- Mo2Y5O12 (C2/m, no. 12): r²SCAN+rVV10 atomic volume 13.1 A^3/atom; vs expt.: volume 13.10 Å³/atom (diffraction)
- CuCo2Ge3 (Pnma, no. 62): r2SCAN meta-GGA ΔH_f -0.02 eV per atom
- WMg3P4 (Pca21, no. 29): r²SCAN+rVV10 ΔH_f -0.48 eV per atom
- GaLaO2 (R-3m, no. 166): r2SCAN meta-GGA calculated density 5.59 g/cm³, energy relative to competing phases 85 meV/atom, energy of cohesion 5.81 eV per atom, density of states at the Fermi level 0.09 per eV per atom